First-principles data

DFT-HSE06 gives Ta2Se5 in C2/c a calculated bandgap energy of 0.43 eV. DFT-PBEsol predicts that Ga4N2PAs in I-42m has a lowest optical phonon frequency at Γ (imaginary shown as negative) of 111.2 cm-1, an average lattice thermal conductivity at 300 K of 23.76 W m⁻¹ K⁻¹, a phonon thermal conductivity κph in the plane normal to c at 300 K of 24.66 W m⁻¹ K⁻¹, a c-axis lattice thermal conductivity at 300 K of 21.98 W m⁻¹ K⁻¹ and a direction-averaged lattice contribution to the thermal conductivity at 300 K with every element isotopically pure of 24.19 W m⁻¹ K⁻¹. PBEsol on HSE06 bands with spin–orbit coupling predicts that GaAl2PAs2 in P3m1 has an electron mobility averaged over all directions at 300 K of 364.9 cm²/Vs, a mobility of electrons within the basal plane at T = 300 K of 367.1 cm²/Vs, a mobility of electrons parallel to the c axis at T = 300 K of 360.5 cm²/Vs, an electron mobility at 300 K averaged over directions in the strained plane of 367.1 cm²/Vs, a μe at 300 K (⊥ strained plane) of 360.5 cm²/Vs and a p-type carrier mobility at 300 K (orientational average) of 354.5 cm²/Vs. As measured, BaZr0.5Sn0.5O3 (alloy, Pm-3m) has a band gap of 4.2 eV (UV-vis diffuse reflectance at room temperature). GW (G₀W₀@PBEsol) gives Ba2ZrSnO6 in P4/mmm a calculated bandgap energy of 3.94 eV. DD-r²SCANH gives ordered Hf0.5Zr0.5O2 in Pmn21 (-1.5% uniaxial strain along [100]) a calculated direct gap Eg,dir of 4.980 eV. rVV10 predicts that Al4S4IClBr2 in P1 has a Hill shear modulus of 8.73 GPa, a VRH-averaged elastic modulus E of 22.27 GPa, a highest Gamma-point phonon wavenumber of the calculated cell of 523.3 cm-1, an alloy formation enthalpy from the Cm parent compounds Al2S2ClBr and Al2S2IBr of -0.509 meV/atom and a VRH Poisson's ratio of 0.276. Experimentally, Cu2NiSn (alloy, Fm-3m) has a formation enthalpy of -0.1461 eV/atom (298 K, tin solution drop calorimetry). BLYP predicts that Cu2NiSn in P4/mmm has a formation energy from the elements of 0.15 eV atom⁻¹. DFT-HSE06 gives Ga2AlP2As in P-3m1 a C33 of 163.3 GPa, a C44 of 49.18 GPa, a VRH Poisson's ratio of 0.293, an aggregate compressional wave velocity VP of 5.743 km s⁻¹, a vt (polycrystal) of 3.108 km s⁻¹ and a ΘD (elastic) of 400.0 K. DFT-HSE06 gives CaZn4O5 in C2/m a calculated direct gap Eg,dir of 3.207 eV. PET-OMAD-S (machine-learned potential) predicts that BaAlCuAs2 in I-4m2 (remark: without LO-TO splitting) has a highest optical phonon frequency at Γ of 342 cm-1. DFT-r2SCAN predicts that Sr6SeSTe4 in C2/m has an a-axis length of 24.02 Å, a b of 4.606 Å, a lattice parameter c of 7.977 Å, a density ρ of 4.576 g/cm^3, an average distance from each atom to its closest neighbor of 3.224 Å and a lattice parameter β (conventional cell) of 109.4 °. DFT-HSE06 predicts that BeHgS2 in I-42d has a calculated bandgap energy of 2.53 eV. MACE-MPA-0 (machine-learned potential) predicts that Li4Se3S in P3m1 (+5.4% shear strain between [0001] and [11-20]) has a strain energy of 0.096 meV/atom and a shear stress of -0.004 GPa. DFT-HSE06 gives Tl3InP2As2 in C2 a lowest optical phonon frequency at Γ (imaginary shown as negative) of 38.83 cm-1. DFT-r2SCAN gives Cs2KAlH6 in Fm-3m a bulk modulus B0 of 23 GPa. Measurements on unstrained Gd2Si2O7 (P-1) find a volume of 12.29 Å³/atom (diffraction). DFT-r2SCAN gives Gd2Si2O7 in C2/m (+0.75% biaxial strain in the (100) plane) a V/N of 13.6 Å³/atom.